Si3PH9 [#14] by r2SCAN+rVV10 -> cell volume per atom 13.6 Å^3/atom
CoV3Sb2(PO4)6 [#1] by r2SCAN+U -> cell volume per atom 13.0 Å^3/atom
HfMoGa [Imma] by r²SCAN -> cell volume per atom 17.2 Å^3/atom
C30H20Cl2 [#2] by r2SCAN+rVV10 -> cell volume per atom 10.1 Å^3/atom
RbSrZnBr5 [#15] by r2SCAN+rVV10 -> cell volume per atom 36.2 Å^3/atom
Fe5Si3 [#229] by r²SCAN -> cell volume per atom 10.4 Å^3/atom [experiment: Fe5Si3 (P63/mcm): volume 11.58 Å³/atom (diffraction)]
Zr8C3ON4 [#166] by r²SCAN -> cell volume per atom 12.4 Å^3/atom
tellurium disulfide [#5] by r2SCAN+rVV10 -> cell volume per atom 27.0 Å^3/atom
YGeSbO5 [#61] by r²SCAN -> cell volume per atom 13.8 Å^3/atom
Rh2PtSn2 [#36] by r²SCAN -> cell volume per atom 17.0 Å^3/atom
La3Cu4Ge4 [#71] by r²SCAN -> cell volume per atom 19.8 Å^3/atom
BaH(OH) [#129] by r²SCAN -> cell volume per atom 14.0 Å^3/atom
Ag4Sn [I4/m] by r²SCAN -> cell volume per atom 18.5 Å^3/atom
Pb2In3PaTe6 [#12] by r2SCAN+rVV10 -> cell volume per atom 34.3 Å^3/atom
K2Tb2US6 [#12] by r2SCAN+rVV10 -> cell volume per atom 28.1 Å^3/atom
TlNiOs2O8 [#147] by r2SCAN+U -> cell volume per atom 15.5 Å^3/atom
Sr2MgAg [#38] by r²SCAN -> cell volume per atom 35.5 Å^3/atom
Cu2NiTaO6 [#1] by r2SCAN+U -> cell volume per atom 10.4 Å^3/atom
Sc5Pd2In4 [#55] by r²SCAN -> cell volume per atom 20.8 Å^3/atom
CsK2MoS4 [#42] by r2SCAN+rVV10 -> cell volume per atom 30.5 Å^3/atom
Ca11Au4In9 [#65] by r²SCAN -> cell volume per atom 26.3 Å^3/atom
SrRhZn3 [C2/m] by r²SCAN -> cell volume per atom 20.5 Å^3/atom
Sr6CaSn3N2 [#65] by r²SCAN -> cell volume per atom 28.4 Å^3/atom
Sm3AlC [#221] by r²SCAN -> cell volume per atom 25.2 Å^3/atom
ScF3 [R-3c] by r²SCAN -> cell volume per atom 16.0 Å^3/atom [experiment: ScF3 (Pm-3m): volume 16.15 Å³/atom (300 K, diffraction)]
iron(III) selenate [#148] by r2SCAN+U -> cell volume per atom 14.3 Å^3/atom
BaSrCuO3 [#12] by r2SCAN+U -> cell volume per atom 15.7 Å^3/atom
Sr2YZrAs4 [P2/m] by r2SCAN+rVV10 -> cell volume per atom 26.1 Å^3/atom
CoTe2I [C2/m] by r2SCAN+rVV10 -> cell volume per atom 26.5 Å^3/atom
K3Sr3AlP4 [#186] by r2SCAN+rVV10 -> cell volume per atom 28.5 Å^3/atom
Pm5Co2O12 [C2/m] by r2SCAN+U -> cell volume per atom 13.6 Å^3/atom
C9H12N4S2 [#43] by r2SCAN+rVV10 -> cell volume per atom 9.7 Å^3/atom